Simulation summary

Formula  Space group  System  Method  Remark  Result  observed
Al2SeS  R3m  -  MACE-MPA-0 (machine-learned potential)  doubtful: it includes the strain energy of another functional's geometry  enthalpy of formation -0.7 eV/atom  -
hexagonal ordered W0.5Mo0.5Te2  P-6m2  at 4.5 gigapascals  B3LYP  -  calculated min. direct gap 1.707 eV  -
tetragonal GeBiGaS4  I-4m2  at 1.5 gigapascals  DFT (PBEsol)  -  average volume per atom 21 Å³/atom  -
CsCl-type caesium auride  -  at 1 gigapascals  DFT (PBEsol)  -  calculated E_gap 0.7 eV  CsAu (Pm-3m) at ambient pressure: optical gap 2.5 eV (strong excitonic absorption threshold, weaker absorption at lower energies, optical absorption)
hexagonal CaHfPd10  P6/mmm  -  revTPSS  -  mean density of states in a window of roughly ±0.4 eV centred on EF 0.743 states/eV per atom  -
inverse Heusler Mn2CoSi  -  -  DFT (PBEsol)  doubtful: it includes the strain energy of another functional's geometry  enthalpy of formation -0.4 eV/atom  -
tetragonal Li4AsH  I41/a  -  PW91  -  calculated E_gap 1.0 eV  -
rhombohedral LN  R3c  (11-20) plane strained biaxially by -3%  PET-OMat-S (machine-learned potential)  -  E(ε) − E(0) 14.96 meV atom⁻¹; mean biaxial stress (tension positive) -7.503 GPa  -
trigonal hafnium(IV) telluride  P-3m1  -  rev-vdW-DF2  -  incompressibility 28 GPa  -
hcp platinum  -  -  GFN1-xTB (tight binding)  doubtful: it relaxed to a cell whose proportions differ from the given one's by over 8%  Hill-averaged shear modulus GH 30.22 GPa; isotropic Young's modulus in the Voigt–Reuss–Hill (VRH) scheme 85.03 GPa; elastic stiffness coefficient c11 348.7 GPa; elastic stiffness coefficient c12 144.2 GPa; elastic stiffness coefficient c13 133.4 GPa; elastic stiffness coefficient c33 122.6 GPa  Pt (Fm-3m): shear modulus 61 GPa (polycrystal, 291 K, pure, cast), Young's modulus 167 GPa (thin rod)
hcp elemental silver  -  +2.4% equibiaxial strain in (10-10), other strain components zero  optB88-vdW  -  calculated E_gap 0.0 eV  unstrained Ag (Fm-3m): band gap 0 eV (a metal, no gap)
orthorhombic Pb2TiZrO6  Pmm2  -  DFT (PBE)  doubtful  hole effective mass (harmonic mean over directions) 0.506 m₀  -
rhombohedral Sc2CO  R-3m  (0001) plane strained biaxially by -0.8%  DFT-LDA  -  mean density of states in a window of roughly ±0.2 eV centred on EF 0.094 states/eV per atom  -
trigonal NbSiC2  P3m1  -  PET-OMat-S (machine-learned potential)  -  elastic stiffness coefficient c44 19.51 GPa; Poisson's ratio from the Hill-averaged bulk and shear moduli 0.363  -
hexagonal ordered Si0.5Sn0.5  P63mc  -1% uniaxial deformation along [1-100]  DFT (PBEsol)  -  mean lateral strain ε_lat 0.219 %  -
hexagonal rubidium bromide  P63/mmc  -  MACE-MPA-0 (machine-learned potential)  -  average volume per atom 53 Å³/atom  RbBr (Fm-3m): volume 40.65 Å³/atom (diffraction)